| crystal | space group | case | theory | remark | result | expt. |
|---|---|---|---|---|---|---|
| Ti4FeCu3 | P4/mmm | - | DFT-LDA | - | density of electronic states g(E) within roughly 0.2 eV on either side of the Fermi level 1.330 states/eV per atom; spin polarization around the Fermi energy -3.52 %; maximum atom-resolved spin moment 0.390 μB | - |
| Ba2PbTeO6 | C2/m | - | GGA-PBEsol | - | orientationally averaged effective hole mass (harmonic average) 0.903 mₑ | - |
| Ta3ReS6Se2 | Imm2 | +1.5% equibiaxial strain in (010) | optB88-vdW | - | density of electronic states g(E) within roughly 0.4 eV on either side of the Fermi level 0.389 states/eV per atom | - |
| V3Co4Ge4 | Immm | - | r²SCAN | - | density of electronic states g(E) within roughly 0.4 eV on either side of the Fermi level 0.932 states/eV per atom | - |
| Mg2InN | R-3m | - | GGA-PBEsol | - | lowest ω_opt(Γ) (< 0 if imaginary) 44.71 cm^-1 | - |
| Mg4TeSeS10 | P-1 | - | r²SCAN | - | a-axis length 6.571 Å; b 6.825 Å; lattice constant c 8.772 Å; ρ 3.050 g/cm3; mean nearest-neighbour (NN) spacing 2.359 Å; shortest Mg–neighbor distance in the first coordination shell 2.462 Å | - |
| BaTi2GaO6 | Cm | - | r²SCAN | - | E_form -2.84 eV/atom | - |
| AuNCO | Cmcm | pressure: 8 GPa | M06-SX | - | m_e* 0.20 mₑ | - |
| Ce3Ni2B2N3 | I4/mmm | -1% equibiaxial strain in (001) | r²SCAN | - | a-axis length 3.528 Å; lattice constant c 20.33 Å; ρ 7.894 g/cm3; mean nearest-neighbour (NN) spacing 2.006 Å; shortest N–neighbor distance in the first coordination shell 1.474 Å; maximum distance from N to its first-shell neighbors 2.586 Å | unstrained Ce3Ni2B2N3 (I4/mmm): a = 3.57, c = 20.25 Å (295 K, X-ray powder diffraction) |
| Sn3Ge2SiN8 | R3m | -0.5% uniaxial strain along [1-100] | HSE | - | a-axis length 6.014 Å; lattice constant c 14.77 Å; ρ 6.884 g/cm3; mean nearest-neighbour (NN) spacing 1.921 Å; shortest Si–neighbor distance in the first coordination shell 1.781 Å; maximum distance from Si to its first-shell neighbors 1.846 Å | - |
| Zn2HfSnO6 | R3 | - | HSE06+BSE | - | refractive index n at 589 nm with electron-hole interaction 2.053 | - |
| Ca2MgSe3 | Immm | - | r²SCAN | doubtful | m_e* 0.42 mₑ | - |
| Al4BP5 | I-4m2 | lattice parameters set to Ga4BP5 values | HSE | - | calculated energy band gap 1.73 eV | - |
| Rh3P2 | P-4m2 | - | r²SCAN | - | density of electronic states g(E) within roughly 0.2 eV on either side of the Fermi level 0.457 states/eV per atom | - |
| Sn5SiC4 | R3m | pressure: 8 GPa | rev-vdW-DF2 | doubtful: the k-mesh, or the interpolation on it, may be too coarse | density of electronic states g(E) within roughly 0.2 eV on either side of the Fermi level 0.361 states/eV per atom | - |
| Ba2HfOS3 | Immm | +1% equibiaxial strain in (001) | r²SCAN | - | total energy per atom referenced to zero strain 2.712 meV/atom; mean biaxial stress (tension positive) 1.890 GPa | - |
| calcium acetylide-III | C2/m | - | GGA-PBEsol | - | E_form 0.06 eV/atom | CaC2 (α): formation enthalpy -62.8 kJ/mol (298 K) |
| CsMgIrCl6 | P312 | - | DD-r2SCANH | - | calculated energy band gap 5.67 eV | - |
| TiPd2Au4 | C2/m | - | PET-MAD-S 1.6 (machine-learned potential) | - | lowest ω_opt(Γ) (< 0 if imaginary) 72.02 cm^-1 | - |
| TiFe2Si | Fm-3m | on the lattice of TiFe2Ge | AM05 | - | maximum atom-resolved spin moment 0.000 μB | - |
| Sn2SeTe | Pmn21 | +2.4% uniaxial strain along [100], other dimensions held | HSE | - | calculated lowest direct band-gap energy E_dir 1.150 eV | - |
| Ni5Ir | P4/mmm | - | r²SCAN | - | density of electronic states g(E) within roughly 0.2 eV on either side of the Fermi level 1.315 states/eV per atom; spin polarization around the Fermi energy -57.41 %; maximum atom-resolved spin moment 0.778 μB | - |
| Sr2Y2O4IBr | P4mm | - | MN12-SX | - | calculated lowest direct band-gap energy E_dir 3.606 eV | - |
| Pt4CoCuAl6 | I4/mmm | - | GGA-PBEsol | - | volume 13.6 Å3/atom | - |
| Ca2Ni3CuSnSi | P3m1 | - | MACE-MPA-0 (machine-learned potential) | - | incompressibility 64 GPa | - |
| Co2NiAl5 | R-3m | at 3 GPa | GGA-PBEsol | - | density of electronic states g(E) within roughly 0.2 eV on either side of the Fermi level 0.822 states/eV per atom; spin polarization around the Fermi energy -46.67 %; maximum atom-resolved spin moment 1.220 μB | - |
| HfSiC2 | R3m | [0001] axis strained uniaxially by +2.25% | HSE | - | calculated lowest direct band-gap energy E_dir 1.628 eV; median optical transition energy 5.388 eV | - |
| Ca6W2N6O | R-3 | - | AM05 | - | m_e* 1.51 mₑ | - |
| CaCoGe | P4/nmm | - | GGA-PBEsol | - | density of electronic states g(E) within roughly 0.2 eV on either side of the Fermi level 0.775 states/eV per atom; isotropic shear modulus μ (Hill approximation) 38.46 GPa; VRH-averaged elastic modulus E 95.60 GPa; elastic stiffness constant C11 144.8 GPa; elastic stiffness constant C12 38.99 GPa; elastic stiffness constant C13 49.21 GPa | - |
| HfZrS2Se2 | P3m1 | - | r2SCAN+rVV10 | - | energy relative to the Cm ordering 0.213 meV/atom | - |
| HfTi4MoSi4 | P4/m | [110] axis strained uniaxially by +1.2% | GGA-PBEsol | - | density of electronic states g(E) within roughly 0.2 eV on either side of the Fermi level 0.459 states/eV per atom; total energy per atom referenced to zero strain 1.761 meV/atom; σ_uniaxial (tensile > 0) 3.232 GPa | - |
| ReAu3Cu | C2/c | -3% (100) biaxial strain, out-of-plane dimension fixed | HSE | - | magnetic moment per atom 0.50 μB/atom | - |